DFT results

ThO2 [Fm-3m], on the r2SCAN structure; LC-ωPBE; calculated energy gap: 11.58 eV; vs experimental value: band gap 5.75 eV
3C-GaP; HSEsol; calculated minimum direct band gap: 2.83 eV; vs experimental value: smallest direct gap 2.9 eV (extrapolated to 0 K, photoconductivity)
GdFe3(BO3)4 [#155]; r²SCAN+D4 (remark: in its own antiferromagnetic order); net magnetic moment μ: 0.00 μB per atom
B2 HfRh; revPBE; E_f: -0.82 eV per atom; vs experimental value: formation enthalpy -191.6 kJ/mol, or -0.9929 eV/atom (experimental value quoted from Topor and Kleppa)
anglesite (PbSO4) [Pnma]; vdW-DF2; volume per atom: 14.4 Å³/atom
CaC2-type BaC2; r²SCANh; volume per atom: 23.1 Å³/atom
szomolnokite (FeSO4·H2O) [C2/c]; DFT-PBE; spin moment of iron: 3.35 μB
defect chalcopyrite HgGa2Se4; r²SCAN+D3; length of lattice vector a: 5.761 angstrom; cell length c: 10.778 angstrom; vs experimental value: a = 5.711, c = 10.814 Å (powder XRD)
cubic CoO [#225]; PET-OMATPES (a learned potential that was trained on r²SCAN), at its own relaxed structure and not DFT's; E_f: -1.02 eV per atom; vs experimental value: formation enthalpy -1.233 eV/atom (cubic, 298.15 K)
ilmenite NaBiO3 [R-3]; DFT-r2SCAN; length of lattice vector a: 5.594 angstrom; cell length c: 15.945 angstrom; vs experimental value: a = 5.56, c = 16.02 Å (diffraction)
monoclinic Ga2O3, with r2SCAN cell and atomic positions; QSGW with the vertex; calculated energy gap: 5.75 eV; vs experimental value: band gap 4.9 eV (bulk)
gamma TiAl; optB88-vdW; length of lattice vector a: 2.813 angstrom; cell length c: 4.075 angstrom; vs experimental value: TiAl (tetragonal P4/mmm): a = 2.826, c = 4.074 Å (phase in multiphase Dy-doped Ti-Al alloy, XRD Rietveld refinement)
GdAgGe [#189]; optB88-vdW; spin moment of gadolinium: 6.94 μB
CaF2 [Fm-3m]; revPBE+D3; speed of sound for longitudinal waves: 6.36 km s⁻¹; transverse acoustic velocity: 3.48 km s⁻¹; TD: 475 K; vs experimental value: longitudinal speed of sound 6.68 km/s (fluorite), transverse speed of sound 3760 m/s, Debye temperature 470 K (calorimetric, fit at T near theta/2)
marcasite-type RuP2 [#58]; revTPSS; calculated energy gap: 0.47 eV; vs experimental value: optical gap 0.8 eV (300 K, direct)
face-centered cubic Ni; r²SCAN, at 300 K with vibrations; volume per atom: 10.6 Å³/atom; vs experimental value: volume 10.94 Å³/atom (293 K, diffraction)